DFT results

[r2SCAN+rVV10] tetragonal In2PbSn (I-4m2), +1% uniaxial strain parallel to [010] (remark: doubtful): mean Fermi velocity = 10.13 10⁵ m/s
[HISS] rock-salt mercury sulfide (remark: without LO-TO splitting): top optical phonon = 85 cm-1; vs experiment: HgS (P3121): highest zone-centre phonon 342 cm⁻¹ (Raman and infrared spectroscopy)
[r2SCAN] rhombohedral Ag3Ni3O4 (R-3m): volume = 14.5 Å³/atom
[PBEsol] trigonal BiLaO6Ti (P312) (remark: doubtful): hole mass (harmonic mean over directions) = 3.931 m_e
[r2SCAN+D3(BJ)-ATM] rhombohedral Mo2N3Zr (R32): volume = 10.5 Å³/atom
[r2SCAN] CdZnAl4O8 (F-43m): lowest optical phonon at the zone centre (negative if imaginary) = 159.2 cm⁻¹
[TPSS] hexagonal molybdenum mononitride (P6_3/mmc), P = 3 GPa: density of states within about 0.2 eV of the Fermi level = 0.378 states/eV per atom
[LDA] tetragonal Bi2CuGa3Se2 (P-4m2): lowest optical phonon at the zone centre (negative if imaginary) = 26.13 cm⁻¹
[r2SCAN] tetragonal CaPRu2Si (I4mm): density = 6.123 g/cm³, mean distance to the nearest neighbour = 2.497 Å, lattice constant a = 4.111 Å, lattice constant c = 9.669 Å, mean distance from the Ca site to its 22 nearest neighbours = 3.380 Å
[LDA] In2SeS (R3m): hole mass (harmonic mean over directions) = 0.173 m_e
[HISS] cubic Al2LiRh (Fm-3m): volume = 13.3 Å³/atom; vs experiment: volume 13.35 Å³/atom (diffraction)
[rMS-RPBEl] tetragonal CdPb4Te5 (I4/mmm): calculated band gap = 0.29 eV